Calculated properties

According to r²SCAN, Bi1 F4 Rb1 [Cmc2₁] has a cell volume per atom of 21.4 Å3/atom.
At the optB86b-vdW level, SrPtP [P-6m2] shows a cell volume per atom of 21.8 Å3/atom.
According to rev-vdW-DF2, Pb1 S1 Se1 Sn1 [P4/nmm] has a cell volume per atom of 26.9 Å3/atom.
At the r²SCAN level, C2 Hf1 N8 Th3 [C2] shows a cell volume per atom of 13.9 Å3/atom.
At the r²SCAN level, Th₂CH₃ [R3̄m] shows a cell volume per atom of 12.9 Å3/atom.
At the r2SCAN+rVV10 level, FeSi-type PdAl shows a cell volume per atom of 14.3 Å3/atom.
According to r2SCAN+rVV10, CsLiHfZrS5 [Cm] has a cell volume per atom of 27.8 Å3/atom.
According to r²SCAN, CaWO4 [P2/c] has a cell volume per atom of 12.7 Å3/atom. In experiments on CaWO4 (I41/a), the volume is 13.03 Å³/atom (diffraction).
At the optB86b-vdW level, KHgSb [P63/mmc] shows a cell volume per atom of 33.9 Å3/atom.
At the r²SCAN level, Si2 Th1 [I4₁/amd] shows a cell volume per atom of 20.5 Å3/atom. Experiment gives it a volume of 20.35 Å³/atom (diffraction).
According to r²SCAN, Al2 O7 Rb2 Sb2 [P3̄m1] has a cell volume per atom of 18.1 Å3/atom.
According to r²SCAN, Li7 Si2 [P6̄m2] has a cell volume per atom of 14.8 Å3/atom.
According to r²SCAN, Au3 Cs1 [P6/mmm] has a cell volume per atom of 32.5 Å3/atom.
According to r2SCAN+rVV10, Ga2 Se2 Te1 [I4₁md] has a cell volume per atom of 28.3 Å3/atom. Experiment gives it a volume of 28.26 Å³/atom (diffraction).
According to r²SCAN, Li2 Mn1 N2 [P3̄m1] has a cell volume per atom of 8.3 Å3/atom.
At the r2SCAN+rVV10 level, Ga4 Ge3 Pt1 Te6 [P3̄m1] shows a cell volume per atom of 27.9 Å3/atom.